formula & space group & case & theory & result & measured \\
\hline
ordered CoGe$_{0.75}$Si$_{0.25}$ & R3, rhombohedral & slab: large & RPBE & chlorine adsorption energy calculated with the RPBE functional -0.50 eV; RPBE adsorption energy of OH -0.31 eV; energy of adsorption of Cl minus that of OH using the Hammer–Hansen–Nørskov revised PBE (RPBE) functional -0.19 eV & - \\
AgMg$_{2}$InTe$_{4}$ & P$\bar{4}$2m, tetragonal & - & r2SCAN & calculated E$_{g}$^dir 1.13 eV & - \\
Mn$_{2}$Co$_{8}$Ir$_{10}$B & P6$_{3}$/mmc, hexagonal & - & r2SCAN & shear modulus G 114 GPa; Young modulus 298 GPa & - \\
(210)-oriented Ti$_{16}$Ru$_{15}$Cu surface & Fm$\bar{3}$m, cubic & - & r2SCAN & surface formation energy 2.9 J m-2 & - \\
Zr8RuRh3Cu4Sn8 & P-4 & - & r2SCAN & net magnetization 0.0 μ_B/atom & - \\
spinel Ni$_{2}$GeO$_{4}$ & - & - & r2SCAN+U & crystallographic density D$_{x}$ 6.03 g cm⁻³; energy above the convex hull of competing phases -49 meV/atom & - \\
beta-MnO2 & P42/mnm & - & r2SCAN+U & atomic volume 9 Å^3/atom & volume = 9.26 Å³/atom (diffraction) \\
Cu4Te2SI & I-42m & - & r2SCAN & net magnetization 0.0 μ_B/atom & - \\
CuMgBeInTe$_{4}$ & I$\bar{4}$, tetragonal & interstitial hydrogen (H$_{\mathrm{i}}$) & the study of a defect (r2SCAN+rVV10, against HSE06's band edges) & defect formation energy at mid-gap under the most favorable growth conditions 1.64 eV & - \\
LiMg$_{3}$InTeSe$_{4}$ & P1, triclinic & - & evGW0 from r2SCAN & smallest direct gap from eigenvalue self-consistent GW0 3.87 eV & - \\
SiAs$_{2}$O$_{5}$ & P2$_{1}$, monoclinic & - & HSEsol & net magnetization 0.0 μ_B/atom & - \\
(100)-oriented Ag$_{2}$CdGeS$_{4}$ surface & Pna2$_{1}$, orthorhombic & - & r2SCAN+rVV10 & surface formation energy 0.4 J m-2 & - \\